Computed values

BiPO4 (I41/a)
functional: DFT (PBEsol)
directional harmonic mean hole mass ⟨1/mh*⟩⁻¹: 0.994 m_e

Cd2 Pb2 S1 Te3 (#12)
functional: SOGGA
remark: doubtful: it includes the strain energy of another functional's geometry
enthalpy of formation: -0.29 eV per atom

Cd2 O1 Se1 (#129)
functional: HSE06 hybrid DFT
enthalpy of formation: -0.77 eV per atom

Al1 Ce2 Cu2 Ga5 (#38)
functional: DFT (PBEsol)
enthalpy of formation: -0.46 eV per atom

Co1 Ge1 Rh1 Ti1 (#160), (0001) biaxial strain, ε = +1.6%
functional: DFT (PBEsol)
magnetization M: 0.00 μB per atom

O7 Sc2 Sr3 (#139), (001) biaxial strain, ε = +1.5%
functional: r2SCAN meta-GGA
electronic DOS in a window of about ±0.4 eV centered on the Fermi energy: 0.925 states/eV per atom
elastic strain energy: 4.522 meV per atom
average in-plane stress (tensile positive): 3.384 GPa

Mg1 Mn3 Se2 Te2 (#156)
functional: r2SCAN meta-GGA
atomic volume: 29.3 A^3/atom

Al2SiO5 (Pnnm), at 4 GPa
functional: r2SCAN meta-GGA
strong optical absorption onset E_onset at 10 μm⁻¹: 8.128 eV
power reflection coefficient at 589 nm: 5.673 %
index of refraction at 589 nm: 1.625
absorption index k at 589 nm: 0.000
index of refraction at 193 nm: 1.801
absorption index k at 193 nm: 0.028
experimental value: Al2SiO5 (andalusite, Pnnm) at ambient pressure: refractive index = 1.64 (at 589 nm)

SnB2VO6 (R-3)
functional: HSE06 hybrid DFT
atomic volume: 10.9 A^3/atom

C10H8N6 (#4), under an applied pressure of 1.5 GPa
functional: r2SCAN+D3(BJ)
atomic volume: 9.3 A^3/atom
experimental value: C10H8N6 (P21) at ambient pressure: volume = 9.85 Å³/atom (296 K, diffraction)

C5 Nb2 Si2 Zr1 (#156), P3m1 chemical order, 40% hetero-pairs
functional: DFT (PBEsol)
atomic volume: 12.9 A^3/atom

AlSiTaO6 (P42nm)
functional: DFT (PBEsol)
theoretical minimum direct band gap: 2.381 eV

C4 Cl3 Co1 Ge1 O4 (#146), under an applied pressure of 2 GPa
functional: optB88-vdW
remark: doubtful: the cell isn't fully relaxed
theoretical energy gap: 2.73 eV

Co1 Mn1 Rh1 Si1 (#216), (001) biaxial strain, ε = -1%
functional: HSE12
electronic DOS in a window of about ±0.2 eV centered on the Fermi energy: 0.211 states/eV per atom
DOS spin polarization near EF: 50.73 %
highest spin moment of any atom: 3.848 μ_B

Cd5 Se2 Te5 Zn2 (#160)
functional: r2SCAN meta-GGA
directional harmonic mean hole mass ⟨1/mh*⟩⁻¹: 0.267 m_e

RbPbBr3 (R-3c)
functional: DD-RSH-CAM
theoretical minimum direct band gap: 3.680 eV

CuNiO2 (I4122), +1% biaxial strain in the (100) plane
functional: PET-MAD-S 1.6 (machine-learned potential)
atomic volume: 10.2 A^3/atom

RuCo2Ni2Si10 (R3m), -2.4% biaxial strain in the (0001) plane
functional: HSE06 hybrid DFT
theoretical energy gap: 0.00 eV

WInO4 (Cmmm), +2% uniaxial strain along [010], other dimensions held
functional: r2SCAN meta-GGA
remark: doubtful
elastic strain energy: 4.498 meV per atom

Cd1 F4 Sr1 (#63)
functional: r2SCAN meta-GGA
remark: doubtful
unit-cell parameter b: 17.02 Å
c-axis lattice parameter: 5.821 Å

Al3GaSe6 (Cm), +3% biaxial strain in the (001) plane
functional: r2SCAN meta-GGA
theoretical energy gap: 2.50 eV

Mo1 P2 (#12), [001] axis strained uniaxially by +1.2%
functional: rev-vdW-DF2
theoretical energy gap: 0.00 eV
experimental value: unstrained Mo1 P2 (orthorhombic Cmc21): band gap = 0 eV (metallic, no gap)

CaAl2Te4 (I422), +1% biaxial strain in the (110) plane
functional: r2SCAN meta-GGA
elastic strain energy: 1.383 meV per atom
average in-plane stress (tensile positive): 0.702 GPa

Cd3 Se1 Te2 (#164)
functional: r2SCAN+rVV10
volumetric mass density: 7.120 g/cm^3
mean distance to the closest neighbouring atom: 2.945 Å
a-axis length: 4.183 Å
Cd-site bond distance averaged over the first neighbor shell: 2.958 Å

C7H3F2N (#11)
functional: DSH
theoretical energy gap: 6.38 eV

Al4 Fe1 Sc2 Sn2 (#139)
functional: DFT (PBEsol)
electronic DOS in a window of about ±0.2 eV centered on the Fermi energy: 0.336 states/eV per atom
shear modulus (VRH average): 41.45 GPa
VRH Young's modulus: 107.8 GPa
C11: 175.6 GPa
C12: 48.14 GPa
C13: 45.66 GPa

B2 Mo1 Nb1 (#38)
functional: MS2
electronic DOS in a window of about ±0.2 eV centered on the Fermi energy: 0.391 states/eV per atom
average Fermi velocity: 5.479 10⁵ m/s

Nb1 Ta2 W5 (#69)
functional: PBEsol+DMFT
maximum long-time d-shell magnetic moment in the paramagnetic phase: 0.000 μ_B
largest instantaneous d-shell magnetic moment: 1.695 μ_B
quasiparticle mass enhancement: 1.008

Ir7 Pb6 Y4 (#229)
functional: r2SCAN+SOC
theoretical energy gap: 0.00 eV

Br1 I6 Rb1 (#166), lattice parameters set to KBrI6 values
functional: HSE06 hybrid DFT
theoretical minimum direct band gap: 1.975 eV
directional harmonic mean hole mass ⟨1/mh*⟩⁻¹: 1.688 m_e

SrNb2O6 (P-31m)
functional: HSE06+BSE
Eb^exc of the direct-exciton ground state: 1.198 eV
energy of the first bright exciton: 4.276 eV
strong optical absorption onset E_onset at 10 μm⁻¹: 4.204 eV
power reflection coefficient at 589 nm: 13.40 %
index of refraction at 589 nm: 2.155

Cr3 Cu2 Nb1 S8 (#166)
functional: r2SCAN meta-GGA
enthalpy of formation: -0.97 eV per atom